DFT results

Within DFT-r2SCAN, Sn2 Zr1 [No. 70] is found to have a calculated density of 7.98 g cm⁻³, an E_compound − E_competing phases of -45 meV/atom, a cohesive energy of 4.51 eV/atom and an electronic density of states at the Fermi level N(E_F) of 0.34 per eV per atom.

Ni3 Ti5 [No. 123] was studied in DFT-r2SCAN (remark: the magnetic order is undecided), where its highest magnetic moment on any atom equals 0.33 Bohr magnetons, its magnetization equals 0.00 T, its abs(P(E_F)) equals 0.00 % and its magnetic energy difference ΔE = E_other − E_FM (lowest-energy other order) equals -3 meV per magnetic atom.

Ba1 P2 Si1 [No. 15] was studied in Boltzmann equation in r²SCAN+rVV10, where its off-diagonal fraction κ_OD/κ_L at 300 K (BTE, r2SCAN) equals 20.24 %, its lattice thermal conductivity anisotropy ratio κ_max/κ_min at 300 K (BTE, r2SCAN) equals 1.80, its κ_lat along the lowest-conductivity axis (T = 300 K, BTE, r²SCAN) equals 0.73 W/m·K, its average frequency-normalised phonon linewidth at 300 K (Boltzmann transport, r2SCAN) equals 3.67 % and its directionally averaged lattice thermal conductivity κ_L at 300 K from the r2SCAN phonon BTE equals 1.12 W/m·K.

SrZn2P2 [P-3m1] was studied in DFT-HSE06, where its calculated energy band gap equals 1.46 eV. When it is measured, the band gap is 1.7 eV (powder, diffuse reflectance).

Ni5 Se2 Sn1 [No. 139] was studied in DFT-PBEsol, where its rigidity modulus equals 34 GPa and its elastic modulus equals 84 GPa.

Within r²SCAN+rVV10, Al1 Cu1 S1 Se1 [No. 9] is found to have a maximum acousto-optical figure of merit n⁶p²/(ρv³) for longitudinal sound waves of 3.50 10⁻¹⁵ s³/kg, a Brillouin figure (n⁷p²/ρv)_max of 194.7 10⁻⁹ m² s/kg, a pressure dependence of the mean index of refraction d⟨n⟩/dP of 1.67 10⁻³ per GPa and a largest stress-optical coefficient of 24.9 per TPa.

The (0001) surface of SmNbB4 [P6/mmm] was studied in DFT-r2SCAN, where its surface energy γ equals 2.32 J/m².

Within strained cells' levels (r²SCAN, without spin-orbit coupling), Ga2 Si1 Te1 [No. 122] (temperature: 300, bands: hse06, carriers: electrons, doping: 19) is found to have an electron deformation potential of 2.3 eV.

Within DFT-r2SCAN, GdIr [Cmcm] (remark: the magnetic order is undecided) is found to have a magnetic moment of 0.00 μB per atom.

Within DFT-r2SCAN, Co4 Fe3 Ge1 [No. 123] is found to have an E_form of -0.21 eV/atom.

Cu2 Mg1 [No. 227] was studied in phonons alone in r²SCAN, at 300 K, where its mean free path of conduction electrons at 300 K with the r2SCAN meta-GGA equals 18.6 nm.

Zr4InGe7 [I-4m2] was studied in DFT-r2SCAN, where its lowest principal value of ρ_e-ph at 300 K from r2SCAN with any correction for spin-orbit interaction equals 26.48 μΩ cm.